Calculated properties

Task: estimate the HSE06+D3 result for S [P3₂21] (+1.5% strain along the [0001] axis, no transverse cell relaxation).
Answer: lowest q = 0 optical phonon frequency ν_opt (minus sign if imaginary) 18.14 1/cm

Q: What does N12-SX give for Al1 In1 O6 Y2 [Cm]?
A: The theoretical lowest direct bandgap is 4.643 eV.

Q: What does HISS give for Co3 Mn4 Ni1 [Im3̄m] (remark: doubtful)?
A: The volume per atom is 14.1 Å³/atom.

When MgGeO3 (Pbca) is measured, the optical gap is 5.68 eV (polycrystal, 295 K, diffuse reflectance).
Task: estimate the HLE16 result for MgGeO3 [P21/m].
Answer: theoretical electronic band gap 3.99 eV

Q: What does PBEsol give for Al2 O8 P1 Sb1 [Cmmm]?
A: The volume per atom is 9.1 Å³/atom.

Q: What does LAK give for S1 Se2 Sn2 Te1 [P3m1]?
A: The electronic density of states near the Fermi level (within about 0.2 eV) is 0.154 states/eV per atom.

Task: estimate the rVV10 result for S2 Sn1 [R3̄m] (+1.6% (0001) biaxial strain).
Answer: strain-induced change in total energy 4.770 meV atom⁻¹ and mean in-plane normal stress in the tension-positive convention 1.972 GPa

Task: estimate the HSE06+BSE result for In1 O7 Sb1 Y2 [Ama2].
Answer: n(589 nm) with excitonic effects 2.030

Q: What does GFN1-xTB (tight binding) give for CGe2Si5 [I-42m]?
A: The volume per atom is 19.1 Å³/atom.

Task: estimate the HSE06 result for Ag2 Ga2 S1 Se3 [C2] (+1.6% (001) biaxial strain).
Answer: volume per atom 24.6 Å³/atom

Q: What does PBEsol give for Ac3 H3 Li1 Na2 Sb3 [R32]?
A: The formation energy from the elements is -0.75 eV/atom.

Task: estimate the WC result for CsNaBr2 [R-3m] (at 3 GPa).
Answer: theoretical lowest direct bandgap 4.103 eV

Task: estimate the rSCAN result for Ba2 Na1 Sr1 [Cmmm] (at the lattice parameters of Ba₂SrCa).
Answer: electronic density of states near the Fermi level (within about 0.2 eV) 1.255 states/eV per atom

Task: estimate the PBEsol result for ZrCo3Al2 [P4/mmm].
Answer: electronic density of states near the Fermi level (within about 0.4 eV) 0.657 states/eV per atom and max. Γ phonon freq. (computed cell) 379.7 1/cm

Q: What does PBEsol give for Ti2V3CN4 [P-6m2]?
A: The volume per atom is 9.0 Å³/atom.

Q: What does optPBE-vdW give for B1 N4 P1 Si1 [R3]?
A: The volume per atom is 12.0 Å³/atom.

Task: estimate the LDA result for C1 N1 V1 W1 [Pm].
Answer: electronic density of states near the Fermi level (within about 0.2 eV) 0.143 states/eV per atom

Task: estimate the rSCAN result for fcc Cu (shear strain of +3.6% between the [001] and [110] directions).
Answer: electronic density of states near the Fermi level (within about 0.2 eV) 0.283 states/eV per atom, mean Fermi speed 11.54 10⁵ m/s, strain-induced change in total energy 4.026 meV atom⁻¹ and shearing stress 3.212 GPa

When Sn2S3 (Pnma) is measured, the volume is 23.34 Å³/atom (diffraction).
Q: What does LDA give for Sn2S3 [R-3m]?
A: The volume per atom is 21.6 Å³/atom.

Task: estimate the HSE06 result for C1 Nb1 V2 [Cmcm].
Answer: theoretical electronic band gap 0.00 eV

Measurements on Se2 Ti1 (P-3c1) find a band gap of 0.09 eV (film, 3 layers, 10 K, ARPES).
Task: estimate the r2SCANh result for Se2 Ti1 [P2₁/c] (remark: doubtful).
Answer: theoretical lowest direct bandgap 0.833 eV

Q: What does PET-OMat-S+D3(BJ) (machine-learned potential) give for Be4 O7 S1 [F4̄3m]?
A: The volume per atom is 7.9 Å³/atom.

Q: What does LDA give for Ge1 Mo1 Si3 V1 [Cm] (+3% (100) biaxial strain)?
A: The theoretical electronic band gap is 0.00 eV.

Task: estimate the r2SCAN result for Fe4TiSi3 [P4/mmm] (remark: without LO-TO splitting).
Answer: highest phonon wavenumber at q = 0 (without LO–TO splitting) 495 1/cm